Computed values

Crystal; Space group; Case; Method; Remark; Result; measured
cubic Laves phase ZrMn2; -; -; PBE; -; "density of states within about 0.2 eV of the Fermi level 1.069 states/eV per atom; spin polarisation near the Fermi level 35.86 %; largest spin moment on one atom 0.784 μB"; -
AlSb (aluminum antimonide); Cmcm; -; r²SCAN+D3(BJ); -; calculated band gap 0.00 eV; AlSb (F-43m): band gap = 1.6 eV
NaSrIn3P4; P-43m; +1% (001) biaxial strain; PET-OMAD-S+D3(BJ) (machine-learned potential); -; "energy relative to the unstrained cell 1.210 meV/atom; mean in-plane stress, positive in tension 0.717 GPa"; -
Cu2CdSnO4; C2/m; -; r2SCAN; -; volume 14.0 Å³/atom; -
InBC; P-6m2; -; rev-vdW-DF2; doubtful: it includes the strain energy of another functional's geometry; formation energy 0.39 eV/atom; -
Ag2CdSnS4; I-42m; -; PET-OMat-S+D3(BJ) (machine-learned potential); -; formation energy -0.40 eV/atom; Ag2CdSnS4 (phase not stated): formation enthalpy = -383.3 kJ/mol (298 K)
Ta2O5; Cmmm; +1.6% biaxial strain in the (001) plane; PBE; -; volume 14.6 Å³/atom; unstrained Ta2O5 (Pmmm): volume = 12.73 Å³/atom (diffraction)
KLaCr2O6; P4/mmm; -; HSE06; -; largest spin moment on one atom 1.773 μB; -
Cs2Nb2I3Br3; Amm2; +0.5% (001) biaxial strain; PBE; -; calculated band gap 0.74 eV; -
InGaSSe; R3m; -; r²SCAN+rVV10; -; hole mass (harmonic mean over directions) 0.323 m_e; -
tetragonal Ba122; I4/mmm; -1% (001) biaxial strain; PBE; doubtful; strain normal to the (001) plane 1.302 %; -
hexagonal Na3Sb; P63/mmc; -; HSE06; -; calculated band gap 0.99 eV; band gap = 1.1 eV (hexagonal, n-type photocathode)
Hf3V2N5; Immm; -; LAK; doubtful: it includes the strain energy of another functional's geometry; formation energy -1.64 eV/atom; -
ZnGa2Se4; Ama2; -; HSE06@PBE; -; calculated smallest direct gap 1.742 eV; ZnGa2Se4 (defective stannite, I-42m): band gap = 2.44 eV (single crystal, 0 K, temperature-dependent optical absorption)
TiSiC2; P63mc; P3m1-ordered, unlike-pair fraction 50%; PET-OMAD-S (machine-learned potential); -; energy relative to the P3m1 order with 25% unlike pairs 50.44 meV/atom; -
TiIrSi; Pnma; uniaxial strain ∥ [010]: +2.4%; SevenNet-0 (machine-learned potential); -; volume 14.8 Å³/atom; -
BaSrSnTiO6; F-43m; pressurized to 5 GPa; HSE06; -; calculated band gap 4.93 eV; -
In4AsSb3; P3m1; -; PBE; doubtful: it includes the strain energy of another functional's geometry; formation energy -0.13 eV/atom; -
SnWS2Se2; P3m1; -; revPBE; -; calculated band gap 0.00 eV; -
TiSi (titanium monosilicide); Cmmm; -; RPBE; -; volume 14.9 Å³/atom; -
NiFePBr; -; sheet, +0.8% uniaxial strain in its plane, at right angles to a shortest lattice vector; PBEsol; -; "density of states within about 0.2 eV of the Fermi level 0.632 states/eV per atom; energy relative to the unstrained cell 0.443 meV/atom; uniaxial stress, positive in tension 0.506 N/m"; -
CsLiAu2Cl6; I-4m2; -; PBEsol+D3(BJ); -; calculated band gap 0.00 eV; -
CrSiTe3; -; sheet, +2% biaxial strain in its plane; HSE06; -; largest spin moment on one atom 3.477 μB; -
Li2CrO3; C2/m; -; LDA; not the ground state; mean distance from the Cr site to its 6 nearest neighbours 1.895 Å; -